Calculated properties

Compound & Space group & System & Functional & Remark & Result & measured \\
\hline
Na2ZnGeO4 & #7 & - & r2SCAN-L & - & computed widest band gap in the vicinity of the Fermi level 2.921 eV; computed occupied-unoccupied gap 2.921 eV & - \\
WMoS2Te2 & P-3m1 & neutral Te interstitial, 48-atom cell & r2SCAN0 & - & computed widest band gap in the vicinity of the Fermi level 0.410 eV; computed occupied-unoccupied gap 0.410 eV & - \\
β-CuCNS & #186 & B at the Cu position, 1 in 8 & hybrid DFT (HSE06) & - & computed widest band gap in the vicinity of the Fermi level 0.849 eV; computed occupied-unoccupied gap 0.000 eV; cell spin magnetic moment 2 Bohr magnetons; maximum local spin moment 0.249 Bohr magnetons & undoped CuCNS (P63mc): band gap = 3.6 eV \\
orthorhombic CaTiO3 & Pnma & Ta substituting for Ti, 12.5% Ta & hybrid DFT (HSE06) & doubtful: the moment doesn't fit the electron count, so bands are partly filled on this k-mesh & computed widest band gap in the vicinity of the Fermi level 3.860 eV; computed occupied-unoccupied gap 0.000 eV; cell spin magnetic moment 0.500 Bohr magnetons; maximum local spin moment 0.084 Bohr magnetons & undoped CaTiO3 (orthorhombic perovskite, Pnma): band gap = 3.5 eV \\